First-principles data

CdSe₆Zn₅ (#115) by DFT (PBEsol) -> volume 23.2 Å³ per atom
silver aluminum disulfide (AgAlS₂) (#156), -1.6% (112̄0) biaxial strain by hybrid DFT (HSE06) -> computed band gap 2.80 eV [measured: unstrained AgAlS2 (I-42d): band gap 3.13 eV (single crystal, room-temperature gap)]